Calculated properties

We ran r2SCAN on AlIn3P4 (P-43m) and found that its CBM effective mass is 0.12 mₑ.
When ordered Na1.5Li1.5P (P3m1) is calculated with PBE, the CBM effective mass is 0.17 mₑ.
When beta-Li3Sb is calculated with PBEsol, the CBM effective mass is 0.36 mₑ.
We ran r2SCAN on YNbO4 (I-4m2) (+2% uniaxial strain along [110]) (remark: doubtful) and found that its CBM effective mass is 0.50 mₑ.
When Ga2BP3 (P3m1) is calculated with r2SCAN (remark: doubtful), the CBM effective mass is 0.38 mₑ.
We ran rSCAN on defect chalcopyrite CdAl2Te4 and found that its CBM effective mass is 0.31 mₑ.
We ran LDA on B1 RbBr (+3% biaxial strain in the (110) plane, other dimensions held) and found that its CBM effective mass is 0.34 mₑ.
We ran r2SCAN+rVV10 on LaLuTa2O8 (C2) (-3.6% biaxial strain in the (100) plane) and found that its CBM effective mass is 1.36 mₑ.
When PbTi2SnO6 (Fm-3m) is calculated with PBE+U (remark: doubtful), the CBM effective mass is 0.78 mₑ.
When a two-dimensional structure of ordered Sn0.5Ge0.5S0.5Se0.5 (-1% uniaxial strain along a shortest lattice vector) is calculated with WC, the CBM effective mass is 0.17 mₑ.
When CuI (F-43m) is measured, the electron mass is 0.3 m_e (quoted handbook value). We ran LDA on marshite (CuI) and found that its CBM effective mass is 0.13 mₑ.
We ran PBEsol on Sc2O3 (Pbcn) (on the lattice of Y2O3) and found that its CBM effective mass is 1.74 mₑ.